LDA run on NiAs-type IrSn (No. 194) finished: mean atomic volume = 19 A^3/atom [experiment: volume 19.05 Å³/atom (diffraction)]
PBEsol+DMFT run on BaLuCuNiO₅ (No. 99) finished: largest local d moment surviving at long times in the paramagnet = 1.031 μ_B, maximum instantaneous local moment of a d shell = 1.527 μ_B, quasi-particle mass in units of the bare band mass = 3.343
GGA-PBEsol run on ordered FePd₆Zn₀.₅Hg₀.₅ (No. 139), opposite spins on successive (101) layers finished: calculated density = 11.84 g/cm³, average nearest-neighbor distance ⟨dNN⟩ = 2.693 angstrom
GGA-PBEsol run on LiK₂F₆ (No. 189) (remark: doubtful: a missing or small moment may come from starting with too little spin, or none) finished: formation energy = -1.6 eV per atom
HSE06+D3(BJ) run on Se (C2/m), at 6 GPa finished: theoretical bandgap energy = 0.0 eV [experiment: Se (hexagonal, P3121) at ambient pressure: band gap 1.74 eV (300 K, direct)]
v2-sregTM run on PbGeSi4N8 (I-4), +4.5% shear strain between [100] and [001] finished: theoretical minimum vertical band gap = 2.271 eV
MACE-MPA-0 (machine-learned potential) run on Hf₂PdSi₂ (No. 12) finished: formation energy = -0.9 eV per atom
HISS run on Ir₂Pt₇ (No. 162) finished: density of states within about 0.2 eV of the Fermi energy = 1.157 states/eV per atom